{"compound": "TiP-type ZrP", "lab value": "a = 3.684, c = 12.554 Å (powder X-ray diffraction)", "method": "r²SCAN", "lattice constant a [Å]": 3.710, "lattice constant c [Å]": 12.562}
{"compound": "In-doped layered hexagonal Al0.83Sc0.17N (2.08% of cation sites, layers held flat)", "system": "zero pressure, one Al39Sc8InN48 SQS", "method": "GGA-PBEsol", "remark": "not checked against measurements", "lattice constant a [Å]": 3.377, "lattice constant c [Å]": 4.229}
{"compound": "MgAgAs-type YAuPb", "lab value": "a = 6.729 Å (quoted from the structure study of Marazza et al.)", "method": "GGA-PBEsol", "lattice constant a [Å]": 6.738}
{"compound": "Al-doped zinc-blende Ga0.75Sc0.25N (8.33% of cations replaced)", "system": "zero pressure, one Ga32Sc12Al4N48 SQS", "method": "r²SCAN", "lattice constant a [Å]": 4.582}